ZnCN2 (space group I-42d), F interstitial defect (F_i) by the study of a defect (r²SCAN, against HSE06's band edges, with one trapped carrier's self-interaction removed) => defect formation energy at mid-gap under the most favorable growth conditions 1.70 eV, formation energy of the interstitial with the Fermi level at midgap, referenced to the pure element -2.19 eV
Ca2BN2F (space group Pnma) by r2SCAN meta-GGA => V/N 13.8 Å3/atom; vs expt.: volume = 13.91 Å³/atom (diffraction)
PtAu3Ga8 (space group Pm-3m), (110) surface by the study of adsorption in HSE06 (starting from r²SCAN's structures) => E_ads of CO (HSE06) -0.93 eV
Sr3Ge2O7 (space group P21/c) by HSE06 hybrid DFT => calculated direct band gap 5.29 eV, calculated E_gap with SO coupling 5.29 eV
monoclinic ZnAs2(110) surface by r²SCAN+rVV10 => γ_surf 0.58 J m⁻²
Mg2ZnSeS2 (space group Cmc21), neutral Zn-site vacancy (VZn), μ_Zn at the Zn-rich limit by r2SCAN meta-GGA => energy of formation 4.24 eV
Zr8Nb7PdC16 (space group P-1) by r2SCAN meta-GGA => net magnetization 0.00 Bohr magnetons per atom
GeSi7 (space group P-43m), interstitial H by the study of a defect (r²SCAN, against HSE06's band edges) => defect formation energy at mid-gap under the most favorable growth conditions 2.06 eV
CuAlTeS (space group Cc) by r2SCAN meta-GGA => V/N 22.4 Å3/atom
Cd2SeS (space group I-42d) by HSE06 hybrid DFT => calculated band gap 1.79 eV
Ta8Sn(110) surface (space group I4/mmm) by RPBE => Ead of H using RPBE -0.86 eV, ΔE_OH* (RPBE) -1.56 eV, difference in adsorption energy (H minus OH) calculated with the RPBE functional 0.70 eV
Pb7In16SnO40(110) surface (space group Fmm2) by r2SCAN meta-GGA => γ_surf 1.12 J m⁻²
Y3NiRh (space group P21/m) by r2SCAN meta-GGA => net magnetization 0.00 Bohr magnetons per atom
Cu2ZnSiTe2Se2 (space group C2) by a search for surface states (r²SCAN) => calculated surface electronic gap from a semilocal exchange-correlation functional 0.73 eV
Sm3Bi5O12 (space group P1) by HSE06 hybrid DFT (remark: 4f moments left out) => net magnetization 0.00 Bohr magnetons per atom
Ca2MnZrO6 (space group P21/c) by r²SCAN+U => incompressibility 180 GPa
KLiCdO2 (space group C2/m) by r2SCAN meta-GGA => net magnetization 0.00 Bohr magnetons per atom
Li3CuO3 (space group P42/mnm) by r²SCAN+U => formation enthalpy -1.64 eV per atom
Nb4SiC2(130) surface (space group Cmcm) by the study of adsorption in HSE06+D4 (starting from r²SCAN's structures) => HSE06-D4 Ead of O -2.24 eV
Ta2Mo5 (space group R-3m) by r2SCAN meta-GGA => net magnetization 0.00 Bohr magnetons per atom
BiMg2VO6 (space group Cmcm) by r²SCAN+U, scaled to measurement => photoluminescence (PL) emission energy of divalent manganese from r2SCAN with a Hubbard U correction 1.58 eV
monoclinic GaAlO3 (space group C2/m) by r²SCAN+rVV10 => incompressibility 196 GPa
BaLaCuTe3 (space group Pnma) by a search for surface states (r²SCAN+rVV10) (remark: may differ on a face or cut of like energy) => calculated band gap narrowing due to unoccupied surface states 0.00 eV, calculated intrusion of filled surface bands into the bulk gap 0.37 eV, calculated portion of the bandgap spanned by surface states 0.37 eV
SrTa11Si24 (space group C2) by r2SCAN meta-GGA => elastic shear modulus 130 GPa, tensile modulus 312 GPa